When the Ag-Pd-Ni compound Ag2Pd2Ni (P2/m, No. 10) is calculated with r²SCAN, the calculated electronic band gap is 0.00 eV.
When NaNCO (R3m, No. 160) (P = 2.5 GPa) is calculated with GW (G₀W₀@PBE), the calculated electronic band gap is 7.76 eV.
We ran r²SCAN on Li2PdO2 (lithium palladium oxide) (Immm, No. 71) and found that its calculated electronic band gap is 1.61 eV.
When the Ti-Ru-Au-Pt compound TiRuAuPt (Pmmm, No. 47) (constrained to the TiRuIrPt lattice) is calculated with AM05, the calculated electronic band gap is 0.00 eV.
We ran HSE06 on cesium tetrachlorozincate (I4/mmm, No. 139) and found that its calculated electronic band gap is 4.84 eV.
We ran HSE06 on CdHgZn5Se7 (cadmium mercury zinc selenide) (R3m, No. 160) and found that its calculated electronic band gap is 1.25 eV.
We ran HSE06 on AgNiP (silver nickel phosphide) (F-43m, No. 216) (constrained to the CuNiP lattice) and found that its calculated electronic band gap is 0.00 eV.
When Hg2Zn3CdS5Se (Cm, No. 8) is calculated with r²SCANh+SOC, the calculated electronic band gap is 1.42 eV.
Experiment gives CuAl0.5Ga0.5O2 (alloy, R-3m) a band gap of 2.84 eV (optical absorption). We ran HSE06 on Cu2AlGaO4 (copper aluminum gallium oxide) (P-6m2, No. 187) ((2+2) SL) and found that its calculated electronic band gap is 2.79 eV.
In the lab, MoRh (phase not stated) shows a band gap of 0 eV (a metal, no gap). We ran HSE06 on the Mo-Rh compound MoRh (P-6m2, No. 187) and found that its calculated electronic band gap is 0.00 eV.
We ran r²SCAN on the Zn-Li compound ZnLi3 (Pm-3m, No. 221) (constrained to the ZnAg3 lattice) and found that its calculated electronic band gap is 0.00 eV.
In the lab, SrCl2 (Fm-3m) shows a band gap of 7.5 eV (Cl K and L2). When fluorite-type strontium chloride (Fm-3m, No. 225) is calculated with GW (G₀W₀@LDA), the calculated electronic band gap is 7.59 eV.